Crystal & Symmetry & Theory & Result & measured \\
\hline
O$_{5}$SbV & #11 & r2SCAN+rVV10 & E$_{form}$ -1.9 eV per atom & - \\
Al$_{3}$C$_{3}$Y & #194 & r2SCAN+rVV10, averaged at 300 K & average hole effective mass 0.37 m_e & - \\
AsCd$_{4}$ClSe$_{2}$ & #31 & r2SCAN, averaged at 300 K & average hole effective mass 1.52 m_e & - \\
Pd4Be3Al & P4/mmm & phonons alone in r2SCAN, at 300 K & electronic mean free path ℓ at T = 300 K calculated with r²SCAN 15.9 nm & - \\
thallium bismuth sulfide (TlBiS$_{2}$) & #141 & r2SCAN+rVV10 & V/N 26 Å³/atom & TlBiS2 (R-3m): volume = 26.59 Å³/atom (295 K, diffraction) \\
BaPtH4 & Immm & r2SCAN+rVV10 & net magnetic moment μ 0.0 μB per atom & - \\
AsF$_{6}$Sb & #6 & r2SCAN, of the electrons alone, at long wavelengths & refractive index (RI) 1.567; optical birefringence 0.063 & - \\
CdPtTi$_{6}$ & #200 & r2SCAN & V/N 17 Å³/atom & - \\
BiHg2Cl5 & Pmc21 & r2SCAN & V/N 32 Å³/atom & - \\
gallium antimonide (GaSb) & - & r2SCAN+rVV10, for one domain at 0 K & abs(d$_{33}$) 0.0 pC/N & - \\
Ca$_{2}$InPd$_{2}$ & #15 & r2SCAN & E$_{form}$ -0.8 eV per atom & - \\
α-sodium ferrite & #166 & r2SCAN & E$_{form}$ -1.7 eV per atom & formation enthalpy = -698 kJ/mol (trigonal, 298 K) \\
Al$_{2}$Mg$_{3}$PdZn$_{3}$ & #189 & r2SCAN & net magnetic moment μ 0.0 μB per atom & - \\
ZnGeN2 & Pmc21 & r2SCAN & electron effective mass m* 0.20 m_e & - \\
LiIrSn & Cmcm & r2SCAN & E$_{form}$ -0.3 eV per atom & - \\
Sr2Cd3P & P-3m1 & r2SCAN & calculated density 4.95 g/cm^3; energy relative to competing phases 88 meV per atom; cohesive energy (E$_{coh}$) 2.28 eV per atom; density of states at the Fermi energy 0.34 per eV per atom & - \\